* ZrSi₂N₄ (R3m): PBEsol formation energy -1.06 eV atom⁻¹
* CSi₅ (Imm2): HSE06 (remark: doubtful: it includes the strain energy of another functional's geometry) formation energy 0.14 eV atom⁻¹
* Rh₄SiP (R3̄m): optB88-vdW formation energy -0.65 eV atom⁻¹
* SrZn₃S₄ (P4/mmm): r2SCAN formation energy -0.98 eV atom⁻¹
* Ba₂CdAl₂O₆ (C2/m): HSE06 formation energy -2.40 eV atom⁻¹
* Li2ZnSiSe4 (I-4): HSE06 formation energy -0.98 eV atom⁻¹
* SrCu₂Cd (R3̄m): HSE06 (remark: doubtful: it includes the strain energy of another functional's geometry) formation energy -0.12 eV atom⁻¹
* Cs2CaI3Cl (Immm): HSE06 (remark: doubtful: it includes the strain energy of another functional's geometry) formation energy -1.96 eV atom⁻¹
* Ag4Zn2InGa (Cmmm): r2SCAN formation energy 0.03 eV atom⁻¹
* BaCd₂O₃ (P3̄m1): WC formation energy -1.48 eV atom⁻¹
* roquesite (CuInS₂): optB88-vdW (remark: doubtful: it includes the strain energy of another functional's geometry) formation energy -0.62 eV atom⁻¹ [lab value: formation enthalpy -222 kJ/mol, or -0.574 eV per atom (give or take 0.034, from 902 to 1,110 K, by Knudsen-cell mass spectrometry)]
* CuBiTiS₄ (Imma): r2SCAN+rVV10 formation energy -0.90 eV atom⁻¹